Ra3KF6 (R-3m) was studied in r2SCAN, from the optical spectrum, where its plasma energy of the free electrons equals 1.76 eV. Within r²SCAN, IrLi2N (P6/mmm) is found to have a density of 7.33 g/cm³, an energy above competing phases of 60 meV/atom, a cohesive energy of 4.05 eV/atom and a states at Fermi level of 0.18 per eV per atom. BeInPO4 (Pna21) was studied in r2SCAN+rVV10, where its lowest optical vibration at Γ equals 38 cm⁻¹, its highest vibration at Γ, with the longitudinal shift equals 1162 cm⁻¹ and its mean frequency of the polar vibrations equals 63 cm⁻¹. K2BF6H (R3m) was studied in r2SCAN+rVV10, where its net magnetic moment equals 0.00 μB/atom. Cd2P2Se6 (P-31m) was studied in rev-vdW-DF2, where its net magnetic moment equals 0.00 μB/atom. Within r2SCAN+rVV10, Ba3H2S2Br4 (R3m) is found to have a theoretical band gap of 3.97 eV. Within r²SCAN, AuBO3 (C2/m) is found to have a net magnetic moment of 0.00 μB/atom. Ag2MgCa (Fm-3m) was studied in r²SCAN, where its volume equals 21.7 Å³/atom. In4Mg5Li6Cl20 (I4/mmm) was studied in DD-RSH-CAM with spin-orbit coupling, where its theoretical band gap equals 5.63 eV. Within r²SCAN, IrCaRbH6 (R3m) is found to have a formation energy of -0.56 eV/atom. Within r²SCAN, SrScO(BO3) (Pnma) (temperature: 300) is found to have a lattice thermal conductivity in its best direction at 300 K by the Boltzmann equation in r2SCAN of 7.97 W/(m K), a mean lattice thermal conductivity with one isotope of each element at 300 K by the Boltzmann equation in r2SCAN of 5.37 W/(m K), a share of the heat-carrying phonons' scattering that is by four-phonon collisions at 300 K by the Boltzmann equation in r2SCAN of 8 % and a free path beyond which half of the heat is carried at 300 K by the Boltzmann equation in r2SCAN of 20.3 nm. Within r²SCAN, ScCuBaSe3 (Cmcm) is found to have a volume of 24.1 Å³/atom. Ba6Ge (P-31m) was studied in r²SCAN, where its net magnetic moment equals 0.25 μB/atom. Within GGA-PBEsol, ZrAuAl (F-43m) is found to have a rise of pressure for each kelvin at fixed volume and 300 K by PBEsol of 2.87 MPa/K and an absolute value of the change of pressure for each kelvin at fixed volume and 300 K by PBEsol of 2.87 MPa/K. In the lab, TiMgO3 (geikielite, rhombohedral, R-3) shows a formation enthalpy of -1573 kJ/mol (298 K). Within r²SCAN, lithium niobate-type TiMgO3 is found to have a formation energy of -3.22 eV/atom. BiSb3O6 (Cm) was studied in rev-vdW-DF2, where its volume equals 18.0 Å³/atom. Within the Bethe-Salpeter equation (on r2SCAN's bands), BiNaRb2Br6 (Fm-3m) is found to have a height of the lowest singlet exciton above the lowest triplet of 664.3 meV and a binding energy of the lowest singlet exciton by the Bethe-Salpeter equation of 0.785 eV. Within anisotropic Eliashberg theory in PBEsol, YAgAl2 (R-3m) is found to have a superconducting temperature by anisotropic Eliashberg theory of 0.5 K. NaOH (Pmn21) was studied in r²SCAN, where its electronic permittivity equals 2.17, its lowest optical vibration at Γ equals 98 cm⁻¹ and its highest vibration at Γ, with the longitudinal shift equals 3744 cm⁻¹. Ti2InNaO6 (Pmn21) was studied in r²SCAN, where its volume equals 10.7 Å³/atom. Within r2SCAN, for one domain at 0 K, LiKBr2 (Cmc21) is found to have a size of the longitudinal piezoelectric coefficient d along c of 10.4 pC/N. In experiments on Sn4Au (Aea2), the volume is 24.84 Å³/atom (diffraction). Within GGA-PBE, Sn4Au (P4/mcc) is found to have a volume of 26.1 Å³/atom. Within r²SCAN, Pd6SiP (Amm2) is found to have a share of sunlight that a flat surface absorbs of 39 %, a plasmonic quality −ε1/ε2 at 532 nm of 0.27, a reflectance at 532 nm of 54 %, a transmittance of daylight through a film 10 nm thick of 28 % and a contrast of the reflectance between polarisations at 532 nm of 7 points. Mo3BaN6 (P6322) was studied in r²SCAN (remark: the magnetic order is undecided), where its largest atomic moment equals 0.21 μB, its magnetisation equals 0.15 T, its size of the spin polarisation at Fermi level equals 50 % and its lead of parallel spins over the best other order equals 1 meV per magnetic atom. KCO3 (C2) was studied in r²SCAN, where its net magnetic moment equals 0.00 μB/atom. CuGa2O4 (P-1) was studied in r²SCAN, where its volume equals 10.7 Å³/atom. Within r²SCAN, KSmC2O6 (R-3) is found to have a density of 3.51 g/cm³ and an energy above competing phases of 41 meV/atom. PdLa3N (Pnma) was studied in r²SCAN, where its density equals 7.16 g/cm³, its cohesive energy equals 5.11 eV/atom and its states at Fermi level equals 0.861 per eV per atom. Ag3P16I3 (Pmn21) was studied in r²SCAN, where its density equals 3.54 g/cm³ and its cohesive energy equals 3.10 eV/atom. Within r²SCAN, AgSeS (Pmn21) is found to have a volume of 21.8 Å³/atom. Ti2TaN3 (Immm) was studied in GGA-PBEsol, where its mean linear thermal expansion at 300 K in the full quasi-harmonic approximation by PBEsol equals 8.0 10⁻⁶/K and its share of the other modes' expansion at 300 K that stiffening modes cancel, by PBEsol equals 0.0 %. BiPSeS3 (P-1) was studied in r2SCAN+D4, where its formation energy equals -0.35 eV/atom.